DFT results

Mn4RhCo3 (100) (#139), t_film = 8.1 Å by DFT (r2SCAN) => mean distance to the closest neighbouring atom 2.478 Å, film thickness measured between the outermost atomic centers 6.339 Å, minimum interatomic distance 2.442 Å
Ba3Mg2In7 (#12), neutral point defect v_In (6-fold site), 36-atom host supercell by DFT (r2SCAN) => mean outward displacement of first-shell atoms from the defect site -0.064 Å, displacement d_max of the most displaced host atom 0.097 Å
InSbS3 (#12), nanosheet, 2-layer by r2SCAN+D3(BJ) => ionisation energy 5.99 eV
KTl2Br3 (Immm), (010) surface, 13.1 Å film by r2SCAN+SOC (remark: doubtful: it includes the strain energy of another functional's geometry) => γ_surf 0.10 J/m²
Zr2PtS6 (#12) by DFT (LDA) (remark: doubtful) => direction-averaged hole mass mh (harmonic mean) 1.031 m₀
YCuSi (11-20) (#194), t_film = 10.2 Å by DFT (r2SCAN) => near-Fermi-level density of states (DOS, window half-width ≈ 0.2 eV) 0.357 states/eV per atom
PdN2O6 (#14), nanosheet, 1L by rVV10 => energy of cleavage 0.36 J/m²
KOsF6 (R-3) by DFT (r2SCAN) => mean atomic volume 14.4 Å3/atom; vs experimental value: volume 15.14 Å³/atom (diffraction)
CuAlSeTe (#9) by MS2 => conduction-band effective mass 0.14 m₀
Ta3WMn2 (#123) by r2SCAN+rVV10 => near-Fermi-level density of states (DOS, window half-width ≈ 0.2 eV) 0.544 states/eV per atom
Bi2O2S (Pnnm), (100) surface, 3.8 Å film by DFT (r2SCAN) => γ_surf 0.39 J/m²
ZrO2 (Pca21), Ca substituting for Zr, 12.5% Ca by DFT (r2SCAN) => lattice parameter a 5.226 Å, unit-cell edge length b 5.190 Å, cell parameter along the c axis 5.204 Å, mean distance between the dopant and its 7 nearest neighbours 2.373 Å, volume change per atom 3.237 %